Calculated properties

With HSE12, we obtain for a lithium cyanide(010) slab (Pnma) (slab thickness = 9.1 Å) an IP of 9.2 eV.
With MS1, we obtain for a (100)-oriented film of CsBi2F7 (around 7 Å in thickness, indices relative to the ordered structure's axes, outermost F exchanged for Br) an IP of 7.3 eV.
With rSCAN, we obtain for a two-dimensional crystal of alpha-magnesium chloride (R-3m) (thickness of 4 layers) an IP of 8.6 eV.
With r2SCAN meta-GGA, we obtain for a neutral V(Te) center in a sheet of PtTeCl2 (32-atom supercell) (remark: doubtful) an IP of 7.0 eV.
With r2SCAN meta-GGA, we obtain for a Cd5S4Se(100) slab (I-4) (slab thickness = 4.6 Å) an IP of 6.3 eV.
Calculations on the (100) surface of Na2CdGeO4 (I-4) (10.3 Å film) with HSE06 hybrid DFT yield an IP of 7.2 eV.
Calculations on a CdIn4As4Se(11-20) slab (R3m) (slab thickness = 6.5 Å) with DFT (PBEsol) yield an IP of 5.0 eV.
Calculations on the (101) surface of rutile SnO2 (P42/mnm) (10.7 Å film) with DFT-LDA yield an IP of 7.3 eV. Experimentally, SnO2 (rutile, P42/mnm) has an ionisation energy of 8.5 eV.
With r2SCAN meta-GGA, we obtain for a Tl2CdGeS4(100) slab (I-42m) (slab thickness = 3.8 Å) an IP of 5.9 eV.
With HSE12, we obtain for a BaPtTe(11-20) slab (P6_3/mmc) (slab thickness = 6.9 Å) an IP of 4.0 eV.
With HSE06 hybrid DFT, we obtain for the (010) surface of TiGa2F8 (C2/m) (6.9 Å film) an IP of 8.4 eV.
Calculations on a BeHgS2(11-20) slab (R3m) (slab thickness = 9.3 Å) with r2SCAN meta-GGA yield an IP of 5.9 eV.
With rVV10, we obtain for a sheet of Bi2In3SbTe9 (Cm) (2 layers) an IP of 5.3 eV.
Calculations on a sheet of Zr2Se3Te (Cm) (2 layers) with HSE06+D3 yield an IP of 5.5 eV.
With DFT-LDA, we obtain for the (11-20) surface of Cs2KI3 (P-3m1) (10.5 Å film) an IP of 5.1 eV.
Calculations on a two-dimensional crystal of LaOAt (P4/nmm) (layer number N = 1) with rev-vdW-DF2 yield an IP of 6.1 eV.
With HSE06 hybrid DFT, we obtain for the (010) surface of Na2TlAs (P21/m) (9.1 Å film) an IP of 3.5 eV.
Calculations on the (100) surface of Ag3AsSe4 (Pmn21) (4.0 Å film) with DFT (PBEsol) yield an IP of 5.3 eV.
With TASK, we obtain for a MgCuP(110) slab (F-43m) (slab thickness = 4.1 Å) an IP of 3.1 eV.
With r2SCAN meta-GGA, we obtain for the (101) surface of Cu2ZrF8 (I422) (14.1 Å film) an IP of 8.5 eV.
With r2SCAN meta-GGA, we obtain for the (010) surface of BaCaFeN2 (C2/m) (4.9 Å film) (remark: not the ground state) an IP of 2.6 eV.
Calculations on the (110) surface of Ga3As2Sb (Cmc21) (12.1 Å film) with DFT (PBEsol) yield an IP of 4.8 eV.
With r2SCAN+D3(BJ), we obtain for a sheet of TiS2 (C2/m) (1 layer) an IP of 6.1 eV.
With HSE06 hybrid DFT, we obtain for a Ca2Pd(10-10) slab (P-62m) (slab thickness = 6.8 Å) (remark: doubtful: this k-mesh is coarse for a metal) an IP of 2.9 eV.